Simulation summary

HSE06 predicts that Zr$_{2}$TiNbN$_{4}$(110) surface (P4mm) (slab thickness = 8.9 Å) has a work function φ of 2.37 eV. r²SCAN+D3(BJ) gives a sheet of Pt3TaTeSe7 (Pm) (1 layer) (remark: doubtful) a work function φ of 4.71 eV. r²SCAN+rVV10 gives the (010) surface of AgCo2NiF8 (Cmmm) (10.2 Å film) (remark: not the ground state) a work function φ of 6.52 eV. HSE06 gives a thin (11$\bar{2}$0)-oriented layer of MgIr$_{2}$Zn$_{6}$ (t$_{film}$ ≈ 7 Å, surface ∥ parent {10-10}_hex, In replacing the outermost Zn) a work function φ of 4.18 eV. HSE06 gives MnNi$_{3}$(0001) surface (P6$_{3}$/mmc) (slab thickness = 4.0 Å) (remark: doubtful) a work function φ of 4.05 eV. PBEsol gives TiMnSb(001) surface (P4/nmm) (slab thickness = 18.1 Å) a work function φ of 3.66 eV. r2SCAN gives a thin (100)-oriented layer of RhPdAs (film thickness ~8 Å, plane indexed on the ordered lattice, Co replacing the outermost Rh atoms) (remark: doubtful) a work function φ of 4.79 eV. r²SCAN+SOC gives Y$_{2}$CuGa(110) surface (Fm$\bar{3}$m) (slab thickness = 12.3 Å) a work function φ of 3.55 eV. HSE06 gives RuCoGa$_{2}$(110) surface (Fm$\bar{3}$m) (slab thickness = 6.2 Å) a work function φ of 4.71 eV. r2SCAN predicts that the (11-20) surface of AlB2 (P6/mmm) (9.0 Å film) has a work function φ of 4.87 eV. LDA predicts that BaRhCu$_{2}$(11$\bar{2}$0) surface (R3m) (slab thickness = 6.4 Å) has a work function φ of 2.86 eV. r2SCAN gives PtAu$_{2}$(0001) surface (P$\bar{3}$m1) (slab thickness = 14.1 Å) a work function φ of 5.35 eV. HISS gives a thin (001)-oriented layer of FeRh$_{2}$Al$_{8}$ (film thickness ~11 Å, plane indexed on the ordered lattice, In replacing the outermost Al atoms) (remark: doubtful) a work function φ of 4.55 eV. HISS gives a thin (010)-oriented layer of PtAg$_{3}$ (~8 Å slab cut parallel to {110} of the cubic parent structure, with Au occupying the outermost Ag sites) a work function φ of 5.07 eV. LDA gives a thin (110)-oriented layer of Ti$_{2}$VSn (film thickness ~12 Å, plane indexed on the ordered lattice, Pb replacing the outermost Sn atoms) (remark: doubtful) a work function φ of 4.32 eV. OFR2 predicts that a thin (10$\bar{1}$1)-oriented layer of AuAg$_{4}$ (roughly 10 Å in thickness, corresponding to a {733} face of the cubic parent) has a work function φ of 4.31 eV. r2SCAN gives Heusler MgNi$_{2}$In(110) surface (slab thickness = 6.5 Å) a work function φ of 4.39 eV. HISS gives the (001) surface of PtCu6 (I4/mmm) (11.4 Å film) a work function φ of 4.24 eV. HSE12 gives Nb$_{3}$WC$_{4}$(11$\bar{2}$0) surface (R$\bar{3}$m) (slab thickness = 6.3 Å) a work function φ of 4.07 eV. HSE12s predicts that Y$_{3}$Al(311) surface (Pm$\bar{3}$m) (slab thickness = 8.5 Å) has a work function φ of 3.14 eV. HSE06 predicts that FeCo$_{5}$(10$\bar{1}$0) surface (P$\bar{6}$2m) (slab thickness = 14.8 Å) (remark: doubtful: the cells may be in different spin or electronic states, so their differences needn't come from the stated change) has a work function φ of 4.40 eV. PBEsol predicts that the (11-20) surface of Hf4SbAs2P (P-6m2) (5.6 Å film) has a work function φ of 4.19 eV. HSE06 predicts that Pd$_{6}$CuGa$_{5}$(001) surface (P2/m) (slab thickness = 6.1 Å) has a work function φ of 4.61 eV. vdW-DF-cx predicts that a free-standing 2D crystal of TiTe$_{2}$ (titanium(IV) telluride) (P6$_{3}$mc) (thickness of 2 layers) has a work function φ of 5.04 eV. In experiments on TiTe2 (1T-CdI2 type, P-3m1), the work function is 5.5 eV ((001) face, very-low-energy electron diffraction).